Computed values

With DFT-r2SCAN, we obtain for BaCu2ThS4 (space group C2/m, No. 12) an atomic volume of 23.8 A^3/atom.
Calculations on copper(II) tetracyanoborate (space group C2/m, No. 12) with r2SCAN+rVV10 yield an atomic volume of 14.7 A^3/atom.
With DFT-PBEsol, we obtain for Rb3PbLa4Ta5O21 (space group Pm, No. 6) an atomic volume of 17.2 A^3/atom.
Calculations on high quartz (silicon dioxide) with DFT-r2SCAN yield an atomic volume of 13.7 A^3/atom. As measured, SiO2 (P6222) has a volume of 13.23 Å³/atom (diffraction).
With r2SCAN+rVV10, we obtain for Cd3Te2F2 (space group P42/nmc, No. 137) an atomic volume of 24.9 A^3/atom.
With DFT-r2SCAN, we obtain for YMgGaO4 (space group Pnma, No. 62) an atomic volume of 10.6 A^3/atom.
Calculations on ScNiRh2B (space group P4/mmm, No. 123) with DFT-r2SCAN yield an atomic volume of 13.0 A^3/atom.
Calculations on molybdic oxide (space group Pnma, No. 62) with r2SCAN+U yield an atomic volume of 13.1 A^3/atom. Measurements on MoO3 (P21/c) find a volume of 13.34 Å³/atom (diffraction).
Calculations on Ti4C3Bi (space group P21/m, No. 11) with DFT-r2SCAN yield an atomic volume of 15.1 A^3/atom.
With DFT-r2SCAN, we obtain for thallium hexafluoroarsenate (space group R-3m, No. 166) an atomic volume of 15.6 A^3/atom.
Calculations on CuAg5In2 (space group P4/mmm, No. 123) with DFT-r2SCAN yield an atomic volume of 17.6 A^3/atom.
With DFT-r2SCAN, we obtain for SrGd3YSi3O13 (space group P63) an atomic volume of 12.8 A^3/atom.
With r2SCAN+rVV10, we obtain for BiSnNb2S4 (space group P21/c, No. 14) an atomic volume of 21.5 A^3/atom.
Calculations on Ca5Lu4Ge10 (space group Cmmm, No. 65) with DFT-r2SCAN yield an atomic volume of 22.6 A^3/atom.
With r2SCAN+rVV10, we obtain for ThTe4 (space group P4/nbm) an atomic volume of 35.1 A^3/atom.
Calculations on Ni4Ga3Ge4 (space group R3m, No. 160) with DFT-r2SCAN yield an atomic volume of 14.4 A^3/atom.
With r2SCAN+rVV10, we obtain for TcGa31Sn7Sb16AsTe8 (space group Cm, No. 8) an atomic volume of 28.8 A^3/atom.
Calculations on BiPtTe (space group P213) with DFT-r2SCAN yield an atomic volume of 25.3 A^3/atom.
With DFT-r2SCAN, we obtain for AgFe2F7 (space group P-1, No. 2) an atomic volume of 14.7 A^3/atom.
Calculations on Na3CuF6 (space group Ia-3, No. 206) with r2SCAN+U yield an atomic volume of 12.8 A^3/atom.
With r2SCANh, we obtain for Ag16BiAl7B8Se32 (space group P1, No. 1) an atomic volume of 22.1 A^3/atom.
With r2SCAN+rVV10, we obtain for Mg5Sc10HfZrTe21Se3 (space group P3m1, No. 156) (non-spin-polarized) an atomic volume of 30.7 A^3/atom.
With DFT-r2SCAN, we obtain for ZnGe2Se3 (space group Pmmn, No. 59) an atomic volume of 24.8 A^3/atom.
With DFT-r2SCAN, we obtain for BaZnBe2O4 (space group P-62c, No. 190) an atomic volume of 12.1 A^3/atom.
Calculations on CsLa8Au2Ge2As5Te2 (space group R-3m, No. 166) with r2SCAN+rVV10 yield an atomic volume of 30.0 A^3/atom.
With r2SCAN+rVV10, we obtain for LiInHfTeSe6 (space group C2, No. 5) an atomic volume of 25.2 A^3/atom.
Calculations on PbLa2S4 (space group I-42d, No. 122) with DFT-r2SCAN yield an atomic volume of 24.5 A^3/atom.
With r2SCAN+D4, we obtain for erbium dichloride (space group R3m, No. 160) an atomic volume of 25.0 A^3/atom.
With r2SCAN+rVV10, we obtain for Ag5InTe4 (space group P-42m, No. 111) an atomic volume of 28.2 A^3/atom.
Calculations on titanium disilicide (space group I41/amd, No. 141) with DFT-r2SCAN yield an atomic volume of 14.2 A^3/atom. Measurements on TiSi2 (Fddd) find a volume of 14.14 Å³/atom (diffraction).
Calculations on Co15Ni3Pb (space group P-3, No. 147) with DFT-r2SCAN yield an atomic volume of 12.1 A^3/atom.
With DFT-r2SCAN, we obtain for Sc3AsS3 (space group Pm-3m, No. 221) an atomic volume of 20.7 A^3/atom.